First-principles data

Formula & Symmetry & observed & Theory & Density of states within about 0.2 eV of the Fermi energy [states/eV per atom] & Mean carrier speed at the Fermi energy [10⁵ m/s] & Modulus of rigidity (Hill average) [GPa] & VRH-averaged elastic modulus E [GPa] & Elastic stiffness c11 [GPa] & Elastic stiffness c12 [GPa] \\
\hline
rock-salt HfN & Fm-3m & shear modulus 202 GPa (cubic), Young's modulus 420 GPa (ceramic, 298 K, stoichiometric, porosity unknown), C11 679 GPa (295 K, neutron scattering), C12 119 GPa (rock salt) & SCAN & 0.291 & 11.34 & 165.8 & 418.4 & 637.7 & 120.2 \\